{"compound": "AsSbSe₂Te", "space_group": "R3m", "system": "2D slab, 1 layer thick", "method": "PBE+D3", "remark": "doubtful", "CBM depth below vacuum [eV]": 4.62}
{"compound": "BaSrHf2O6", "space_group": "I-42m", "system": "(100) surface, 11.6 Å film", "method": "DFT-PBEsol", "CBM depth below vacuum [eV]": 2.19}
{"compound": "Ga2AlAs2Sb", "space_group": "Cm", "system": "(010) surface, 4.2 Å film", "method": "HSE06@PBE", "CBM depth below vacuum [eV]": 3.42}
{"compound": "WMoSe₄", "space_group": "C2/m", "system": "2D slab, 3-layer", "method": "DFT (LDA)", "CBM depth below vacuum [eV]": 4.31}
{"compound": "GeSb2Te4", "space_group": "R3m", "system": "sheet, 1 layer", "method": "r²SCAN+rVV10", "remark": "doubtful", "CBM depth below vacuum [eV]": 4.16}
{"compound": "CdHg₄Se₅(100) surface", "space_group": "I4̄m2", "system": "t_film = 4.4 Å", "method": "DFT-PBE", "CBM depth below vacuum [eV]": 4.27}
{"compound": "tetragonal γ-lithium aluminate(001) surface", "system": "t_film = 4.7 Å", "method": "DFT (LDA)", "CBM depth below vacuum [eV]": 2.90}
{"compound": "MgZnO₂(010) surface", "space_group": "Pmc2₁", "system": "t_film = 11.4 Å", "method": "HSE06@PBE", "CBM depth below vacuum [eV]": 4.03}
{"compound": "platinum disulfide", "space_group": "P3̄m1", "system": "2D slab, 2-layer", "method": "DFT-r2SCAN", "CBM depth below vacuum [eV]": 4.83}
{"compound": "Mo₂SeTe₃", "space_group": "P2₁/m", "system": "2D slab, 2-layer", "method": "DFT-PBEsol", "CBM depth below vacuum [eV]": 3.80}
{"compound": "rutile-type zirconia(001) surface", "system": "t_film = 9.7 Å", "method": "DFT-PBEsol", "CBM depth below vacuum [eV]": 2.21, "experiment": "ZrO2 (phase not stated): electron affinity 2.5 eV"}
{"compound": "TiSnS₄", "system": "2D slab", "method": "DFT-HSE06", "CBM depth below vacuum [eV]": 6.09}
{"compound": "boron nitride", "space_group": "P6̄m2", "system": "2D slab, 2-layer", "method": "HSE06@PBE", "remark": "doubtful", "CBM depth below vacuum [eV]": 0.96, "experiment": "BN (cubic, F-43m): electron affinity -0.3 eV"}
{"compound": "Hg₂Zn₃S₄Se(112̄0) surface", "space_group": "R3m", "system": "t_film = 5.9 Å", "method": "PBEsol+D3", "CBM depth below vacuum [eV]": 3.96}
{"compound": "ZnO", "space_group": "F-43m", "system": "(110) surface, 6.4 Å film", "method": "DFT-r2SCAN", "CBM depth below vacuum [eV]": 4.38, "experiment": "ZnO (wurtzite, P63mc): electron affinity 4.35 eV"}
{"compound": "Janus PtSSe", "space_group": "P3m1", "system": "2D slab, 1 layer thick", "method": "PBE+D3(BJ)", "remark": "doubtful", "CBM depth below vacuum [eV]": 4.79}
{"compound": "wurtzite zinc sulfide(101̄0) surface", "system": "t_film = 13.3 Å", "method": "DFT-PBE", "CBM depth below vacuum [eV]": 3.82, "experiment": "ZnS (phase not stated): electron affinity 3.9 eV (300 K)"}
{"compound": "hexagonal molybdenum ditelluride", "system": "2D slab, 3-layer", "method": "r²SCAN+rVV10", "CBM depth below vacuum [eV]": 4.01, "experiment": "MoTe2 (P63/mmc): electron affinity 4.14 eV (film, 5.6 nm, UPS valence edge combined with the Tauc gap)"}
{"compound": "SnGe(101̄0) surface", "space_group": "P6₃mc", "system": "d_slab = 3.7 Å, hydrogen termination", "method": "DFT-r2SCAN", "CBM depth below vacuum [eV]": 3.40}
{"compound": "ZrSn2S6", "system": "sheet", "method": "DFT-r2SCAN", "CBM depth below vacuum [eV]": 5.64}
{"compound": "GaAlNP(010) surface", "space_group": "Cm", "system": "t_film = 5.2 Å", "method": "HSE06@PBE", "CBM depth below vacuum [eV]": 3.60}
{"compound": "YSc₂In₃N₆(100) surface", "space_group": "C2/m", "system": "t_film = 20.9 Å", "method": "DFT-PBE", "CBM depth below vacuum [eV]": 2.94}
{"compound": "monoclinic lanthanum borate(010) surface", "system": "t_film = 10.3 Å", "method": "DFT-PBE", "CBM depth below vacuum [eV]": 2.53}
{"compound": "anticotunnite sodium sulfide(010) surface", "system": "t_film = 10.8 Å", "method": "DFT-r2SCAN", "CBM depth below vacuum [eV]": 1.91}